First-principles data

Formula & Symmetry & System & Method & Remark & Result & experiment \\
\hline
Ga2S2Te & I41md & - & HSEsol & - & computed widest band gap in the vicinity of the Fermi level 2.965 eV; computed HOMO-LUMO energy gap ΔEHL 2.965 eV & - \\
SrMg5P4 & P-3m1 & neutral P vacancy (4-fold site), 40-atom cell & DSH & doubtful: the k-mesh, or the interpolation on it, may be too coarse & computed widest band gap in the vicinity of the Fermi level 0.851 eV; computed HOMO-LUMO energy gap ΔEHL 0.311 eV; net spin magnetic moment per cell 1 Bohr magnetons; maximum local spin moment 0.029 Bohr magnetons & - \\
orthorhombic Zr₂TiGeO₈ & Cmm2, #35 & N_O defect (site 1 of 4), 1/16 substitution & WC & - & computed widest band gap in the vicinity of the Fermi level 0.980 eV; computed HOMO-LUMO energy gap ΔEHL 0.980 eV & - \\
monoclinic AgC₄N₃ & Cm, #8 & - & r²SCAN+D3(BJ) & - & computed widest band gap in the vicinity of the Fermi level 3.671 eV; computed HOMO-LUMO energy gap ΔEHL 3.671 eV & - \\
tetragonal Pb₂CdS₂Se & I4/mmm, #139 & P_S defect, x_P = 5.56% & GAM & - & computed widest band gap in the vicinity of the Fermi level 0.259 eV; computed HOMO-LUMO energy gap ΔEHL 0.000 eV & - \\
monoclinic LiTiP₂O₇ & P2₁, #4 & - & B3LYP & doubtful & computed widest band gap in the vicinity of the Fermi level 3.280 eV & - \\
tetragonal GeSe₂ & I4̄2d, #122 & - & r²SCANh & - & computed widest band gap in the vicinity of the Fermi level 2.563 eV; computed HOMO-LUMO energy gap ΔEHL 2.563 eV & GeSe2 (amorphous): optical gap 2.2 eV (optical absorption) \\
monoclinic HfPt₄S₄Se₆ & C2/m, #12 & V_Se⁰ defect (site 3 of 3), 30-atom simulation cell & HSE06+D3(BJ) & - & computed widest band gap in the vicinity of the Fermi level 0.347 eV; computed HOMO-LUMO energy gap ΔEHL 0.347 eV & - \\
Cs2NaBiCl6 & Fm-3m & S substituting for Cl, 1 in 18 & HSE06 & - & computed widest band gap in the vicinity of the Fermi level 3.663 eV; net spin magnetic moment per cell 1 Bohr magnetons; maximum local spin moment 0.781 Bohr magnetons & undoped Cs2NaBiCl6 (Fm-3m): optical gap 3.1 eV (powder, diffuse reflectance) \\
orthorhombic SrSc₂TiO₆ & Pmn2₁, #31 & V_O⁰ defect (site 1 of 4), 40-atom simulation cell & DD-r²SCANH & - & computed widest band gap in the vicinity of the Fermi level 3.364 eV; computed HOMO-LUMO energy gap ΔEHL 2.015 eV & - \\
willemite-type Zn₂GeO₄ & - & In_Zn defect (site 1 of 2), 1/12 substitution & r2SCAN & - & computed widest band gap in the vicinity of the Fermi level 2.403 eV; computed HOMO-LUMO energy gap ΔEHL 0.000 eV & undoped Zn2GeO4 (willemite, R-3): band gap 4.6 eV \\
MgCd5S6 & R3 & - & HSE06 & - & computed widest band gap in the vicinity of the Fermi level 2.530 eV; computed HOMO-LUMO energy gap ΔEHL 2.530 eV & - \\
rhombohedral Ba₂La₂NiTe₂O₁₂ & R3̄, #148 & Niᵢ⁰ defect, 38-atom simulation cell & DD-RSH-CAM & doubtful: the moment doesn't fit the electron count, so bands are partly filled on this k-mesh & computed widest band gap in the vicinity of the Fermi level 2.134 eV; computed HOMO-LUMO energy gap ΔEHL 0.000 eV; net spin magnetic moment per cell 5 Bohr magnetons; maximum local spin moment 1.861 Bohr magnetons & - \\
orthorhombic GaAl₃P₄ & Pmm2, #25 & (100) biaxial strain ε = -0.75% (a {110} plane of the underlying cubic structure) & PBEsol+D3(BJ) & - & computed widest band gap in the vicinity of the Fermi level 1.409 eV; computed HOMO-LUMO energy gap ΔEHL 1.409 eV & - \\
triclinic ZrSe₂Br₂ & P1̄, #2 & Seᵢ⁰ defect, 30-atom simulation cell & HSE06+D3(BJ) & - & computed widest band gap in the vicinity of the Fermi level 1.835 eV; computed HOMO-LUMO energy gap ΔEHL 1.835 eV & - \\
monoclinic Cd₅ZnS₃Te₃ & Cm, #8 & In_Cd defect (site 2 of 5), 1/15 substitution & TASK & - & computed widest band gap in the vicinity of the Fermi level 1.442 eV; computed HOMO-LUMO energy gap ΔEHL 0.000 eV & - \\
Sr6Hf6HO17 & I422 & - & HISS & doubtful: the cell's symmetry or starting geometry may have kept it from a lower structure & computed widest band gap in the vicinity of the Fermi level 5.894 eV; computed HOMO-LUMO energy gap ΔEHL 0.000 eV & - \\
cubic K₂HfPoO₆ & Fm3̄m, #225 & Hf_K⁰ defect, 30-atom simulation cell & HSE06 & - & computed widest band gap in the vicinity of the Fermi level 1.642 eV; computed HOMO-LUMO energy gap ΔEHL 0.000 eV & - \\
pyrochlore-type In₂Si₂O₇ & - & Pt_In defect, 1/8 substitution & LDA & doubtful & computed widest band gap in the vicinity of the Fermi level 0.556 eV & - \\
tetragonal AuGaSe₂ & P4₂/m, #84 & - & DD-r²SCANH & - & computed widest band gap in the vicinity of the Fermi level 3.718 eV; computed HOMO-LUMO energy gap ΔEHL 3.718 eV & - \\
orthorhombic K₂BC₃N₃ & Fdd2, #43 & P_N defect (5-fold site), 1/12 substitution & HSE06 & - & computed widest band gap in the vicinity of the Fermi level 2.471 eV; computed HOMO-LUMO energy gap ΔEHL 2.073 eV & - \\
2H-YCuO₂ & P6₃/mmc, #194 & - & r²SCANh & - & computed widest band gap in the vicinity of the Fermi level 3.720 eV; computed HOMO-LUMO energy gap ΔEHL 3.720 eV & YCuO2 (phase not stated): optical gap 3.5 eV \\
orthorhombic PBr₅ & Pbcm, #57 & Oᵢ⁰ defect, 48-atom simulation cell & r2SCAN & - & computed widest band gap in the vicinity of the Fermi level 1.477 eV; computed HOMO-LUMO energy gap ΔEHL 1.477 eV & - \\
monoclinic In₂Ga₂SnO₈ & C2/m, #12 & - & PBEsol & - & computed widest band gap in the vicinity of the Fermi level 1.565 eV; computed HOMO-LUMO energy gap ΔEHL 1.565 eV & - \\
tetragonal LiCuIn₂Se₄ & I4̄2m, #121 & Sn_In defect, 1/8 substitution & HSE06 & - & computed widest band gap in the vicinity of the Fermi level 0.773 eV; computed HOMO-LUMO energy gap ΔEHL 0.000 eV & undoped LiCuIn2Se4 (alloy, I-42d): band gap 1.5 eV \\
tetragonal CuGaSiSe₄ & I4̄, #82 & V_Si⁰ defect, 35-atom simulation cell & DD-RSH-CAM & - & computed widest band gap in the vicinity of the Fermi level 2.293 eV; computed HOMO-LUMO energy gap ΔEHL 2.293 eV & - \\
double perovskite Ca₂FeSbO₆ & - & Heᵢ⁰ defect, 40-atom simulation cell & r²SCAN+rVV10 & not the ground state & computed widest band gap in the vicinity of the Fermi level 1.492 eV; computed HOMO-LUMO energy gap ΔEHL 1.492 eV & - \\
WMo3S4Te4 & Cm & - & HSE06 & - & computed widest band gap in the vicinity of the Fermi level 1.018 eV; computed HOMO-LUMO energy gap ΔEHL 1.018 eV & - \\
tetragonal Fr₂MnCl₄ & I4/mmm, #139 & V_Cl⁰ defect (next to 1 Mn), 28-atom simulation cell & HSE06 & - & computed widest band gap in the vicinity of the Fermi level 3.826 eV; computed HOMO-LUMO energy gap ΔEHL 0.519 eV; net spin magnetic moment per cell 1 Bohr magnetons; maximum local spin moment 4.606 Bohr magnetons & - \\
tetragonal Cs₃ReO₄ & I4̄2m, #121 & - & rSCAN & - & computed widest band gap in the vicinity of the Fermi level 2.235 eV; computed HOMO-LUMO energy gap ΔEHL 2.235 eV & - \\
Bi3InS6 & Cm & - & OFR2 & - & computed widest band gap in the vicinity of the Fermi level 0.991 eV; computed HOMO-LUMO energy gap ΔEHL 0.991 eV & - \\
monoclinic InGa₂Al₅As₈ & Cm, #8 & In_Ga⁰ defect (site 2 of 2), 32-atom simulation cell & r2SCAN & - & computed widest band gap in the vicinity of the Fermi level 1.385 eV; computed HOMO-LUMO energy gap ΔEHL 1.385 eV & - \\